Computed values

formula; space group; system; measured; method; remark; result
Mg3CuO4; Pm-3m; +1% biaxial strain in the (001) plane; -; LAK; -; density of states within about 0.2 eV of the Fermi level 0.174 states/eV per atom
PbMgS2 (lead magnesium sulfide); P3m1; -; -; HSE06@PBE; -; calculated band gap 1.83 eV
WMoSe4 (tungsten molybdenum selenide); P21/m; ε_[100] = -1.2%, uniaxial; -; PBE+D3(BJ); -; "longest distance from Mo to its first shell of neighbours 2.783 Å; mean transverse strain 0.328 %"
ZrSn2S6; -; sheet; -; PBE; -; electron affinity 5.85 eV
Mg3Cd2O5 (magnesium cadmium oxide); I4/mmm; -; -; PBEsol+U; -; hole mass (harmonic mean over directions) 0.682 m_e
Pd2Te2SeS; P3m1; P3m1 ordering, 38% unlike pairs; -; r²SCAN; doubtful: it includes the strain energy of another functional's geometry; formation energy -0.27 eV/atom
TiNb2TaC4 (titanium niobium tantalum carbide); P2/m; -; -; r²SCAN+rVV10; -; density of states within about 0.2 eV of the Fermi level 0.329 states/eV per atom
intermetallic TiW; P21/m; -; -; PET-MAD-S 1.6 (machine-learned potential); -; volume 16.2 Å³/atom
GeSb2Se2Te2; -; sheet, +1.5% uniaxial strain along a shortest lattice vector; -; LDA; doubtful; electron affinity 5.89 eV
CoSb6S2; P-62m; -; -; PET-OMat-S (machine-learned potential); -; lowest optical phonon at the zone centre (negative if imaginary) -144.9 cm⁻¹
intermetallic W5Mo3; R32; -; -; PET-OMat-S (machine-learned potential); -; "shear modulus (Hill average) 116.0 GPa; Young's modulus (Hill average) 303.1 GPa; elastic constant C11 406.6 GPa; elastic constant C12 172.2 GPa; elastic constant C13 204.1 GPa; elastic constant C33 374.3 GPa"
RuVCN; P3m1; cell parameters taken from RuMoCN; -; PBE; -; density of states within about 0.2 eV of the Fermi level 0.662 states/eV per atom
In3Ga4AlP8; Pm; -; -; HSE06+D3(BJ)-ATM; -; calculated band gap 1.87 eV
Sr3NbTi2O9 (strontium niobium titanium oxide); P4/mmm; (001) biaxial strain, ε = -3%; -; PBE; -; "lattice constant a 3.868 Å; lattice constant c 12.19 Å; density 5.420 g/cm³; mean distance to the nearest neighbour 2.105 Å; shortest distance from Nb to its first shell of neighbours 1.934 Å; longest distance from Nb to its first shell of neighbours 2.037 Å"
fcc Co; -; -; Co (cubic close-packed (fcc), nanocrystalline, Fm-3m): ordered moment 1.8 μB (film, 21.6 nm, for Co, 300 K, SQUID magnetometry); LDA; -; "density of states within about 0.2 eV of the Fermi level 1.176 states/eV per atom; mean Fermi velocity 3.655 10⁵ m/s; spin polarisation near the Fermi level -69.68 %; largest spin moment on one atom 1.611 μB"
BiSbTe3; R3m; -; -; PBE+D3(BJ); -; "lattice constant a 4.331 Å; lattice constant c 30.06 Å; density 7.280 g/cm³; mean distance to the nearest neighbour 3.063 Å; shortest distance from Bi to its first shell of neighbours 3.064 Å; longest distance from Bi to its first shell of neighbours 3.233 Å"